Computed values

Q: What does DFT-r2SCAN give for trigonal ZrNi2P2 in P-3m1, trigonal?
A: The largest spin moment within a sphere is 0.22 μB.

Q: What does r²SCAN+rVV10 give for hexagonal CrW3S8 in P-6m2, hexagonal?
A: The largest spin moment within a sphere is 1.70 μB.

Q: What does r²SCAN+rVV10 give for monoclinic Rb3NpSn2Te6 in C2/m, monoclinic?
A: The largest spin moment within a sphere is 3.32 μB.

Task: estimate the DFT-r2SCAN result for rhombohedral V3MnRu4 in R-3m, rhombohedral.
Answer: largest spin moment within a sphere 3.76 μB

Task: estimate the DFT-r2SCAN result for tetragonal MoMnNi6 in P4/mmm, tetragonal.
Answer: largest spin moment within a sphere 3.79 μB

Q: What does r²SCAN+U give for trigonal Sr3Ti2TaO9 in P-3m1, trigonal?
A: The largest spin moment within a sphere is 0.27 μB.

Q: What does DFT-r2SCAN give for orthorhombic Cr2NiRh in Pmmn, orthorhombic?
A: The largest spin moment within a sphere is 2.72 μB and the best other order less best altermagnet is -193 meV per magnetic atom.

As measured, URhSn (P-62m) has an ordered moment of 2.1 μB (for U, by neutron scattering).
Q: What does DFT-r2SCAN give for hexagonal URhSn in P-62m, hexagonal?
A: The largest spin moment within a sphere is 2.31 μB.